* monoclinic lead magnesium bromide PbMgBr₄ (C2/m): r2SCAN+rVV10 magnetic moment per atom 0.00 μ_B/atom
* Dy2ScS3 (I4/mmm): r2SCAN (remark: 4f levels left out) calculated bandgap energy 0.00 eV
* hexagonal Tm₄SiN₃ (P6₃/mmc): r2SCAN (remark: 4f moments left out) magnetic moment per atom 0.00 μ_B/atom
* orthorhombic thallium indium tin sulfide TlInSnS₄ (Pmma): r2SCAN negative of the reaction energy for O₂ uptake 4.00 eV per molecule, O₂ mass uptake (step 1) 5.7 %
* monoclinic lithium lead copper fluoride LiPbCu₂F₇ (Cc): HSE06 magnetic moment per atom 0.00 μ_B/atom
* monoclinic intermetallic TbPd₅In₄ (C2/m): PBE (remark: 4f moments left out) magnetic moment per atom 0.00 μ_B/atom
* tetragonal potassium indium sulfide KIn₃S₄ (I422): r2SCAN ρ 4.16 g/cm3, energy above the convex hull of competing phases 83 meV/atom, cohesive energy of the solid 3.34 eV per atom
* C14 GdRe₂: r2SCAN modulus of rigidity 37 GPa, Young's modulus 104 GPa
* K2NaCoCl6 (I4/m): r2SCAN+rVV10 E_f -1.72 eV per atom
* Li5Fe3Ga2O10 (Pm): r2SCAN+U E_f -2.06 eV per atom
* monoclinic Rb₃NiSbO₅ (C2/c): the learned potential PET-OMATPES, at its own relaxed structure and not DFT's MLIP-relaxed volume 19.02 Å³/atom, MLIP formation energy (MLIP-relaxed structures) -1.500 eV per atom, machine-learned force field energy above the hull of competing phases at MLFF-optimised geometries 109 meV/atom
* tetragonal Ba₃Lu₂O₅S (P4/mmm): r2SCAN E_f -3.21 eV per atom
* cubic ordered Ta₀.₅Nb₀.₅Cr₂ (F-43m): r2SCAN atomic volume 13.7 Å³/atom
* orthorhombic cesium gadolinium sulfide Cs₅GdS₄ (Pmmn): PBE ρ 3.43 g/cm3, energy above the convex hull of competing phases 17 meV/atom, cohesive energy of the solid 3.29 eV per atom
* wurtzite MgTe: PBE atomic volume 34.5 Å³/atom; vs experimental value: volume 33.00 Å³/atom (diffraction)
* monoclinic NaMn₂O₃(OH) (P2₁/m): r2SCAN+U+rVV10 calculated bandgap energy 1.66 eV
* tetragonal Pb₂Os(CN)₄ (I4/mmm): r2SCAN calculated minimum direct band gap 1.02 eV
* Li4HgNiO4 (R-3m): r2SCAN maximum local magnetic moment 1.37 Bohr magnetons, spontaneous magnetization 0.00 T, lowest energy among non-FM spin configurations, referenced to FM -11 meV per magnetic atom
* wurtzite CdS (P6₃mc): DD-RSH-CAM with spin-orbit coupling calculated DD-RSH-CAM Eg(min. direct) − Eg(fundamental) 0.00 eV
* VMoS4 (P-6m2): r2SCAN+rVV10 ρ 4.26 g/cm3, energy above the convex hull of competing phases 6 meV/atom, cohesive energy of the solid 4.89 eV per atom, N(EF) 0.12 per eV per atom
* rhombohedral rubidium chromium fluoride Rb₃Cr₄F₁₂ (R-3): r2SCAN+U atomic volume 14.9 Å³/atom
* orthorhombic LiGe₂N₃ (Cmc2₁): HSE06 calculated bandgap energy 4.38 eV; vs experimental value: band gap 3.9 eV (powder, diffuse reflectance)
* rhombohedral Li₂BeOF₂ (R3m): r2SCAN magnetic moment per atom 0.00 μ_B/atom
* MnAlC2 (P63/mmc): r2SCAN ρ 5.11 g/cm3, energy above the convex hull of competing phases 460 meV/atom, cohesive energy of the solid 5.21 eV per atom, N(EF) 0.16 per eV per atom
* alpha-CdSO4 (Pmn21): GW (G0W0@r2SCAN) calculated bandgap energy 6.41 eV
* BaSrMn2O6 (Fm-3m): r2SCAN E_f -2.52 eV per atom
* orthorhombic intermetallic Cs₂PbSn (Pmmn): mBJ calculated mBJ band gap indirectness (E_dir − Eg) 0.09 eV
* rhombohedral lanthanum chromium boride LaCr₁₂B₆ (R-3m), double counting: fixed, kelvin: 600: PBEsol+DMFT at 600 K with a fixed double counting proportion of states on the magnetic ions at the poorer edge of the DMFT band gap, defined as 0 if the gap is absent or set by a broad band 0.0 %
* tetragonal cesium beryllium arsenide CsBe₂As₂ (I4/mmm): the learned potential PET-MAD, at its own relaxed structure and not DFT's MLIP-relaxed volume 21.90 Å³/atom, MLIP formation energy (MLIP-relaxed structures) -0.373 eV per atom, machine-learned force field energy above the hull of competing phases at MLFF-optimised geometries 60 meV/atom
* orthorhombic Tl₂TeSe₄ (Cmcm): r2SCAN+rVV10 modulus of rigidity 11 GPa, Young's modulus 29 GPa
* MoOF (Pmn21): r2SCAN+U calculated bandgap energy 2.98 eV
* rhombohedral bismuth gold sulfide BiAu₃S₃ (R3c): HSE06 calculated minimum direct band gap 2.04 eV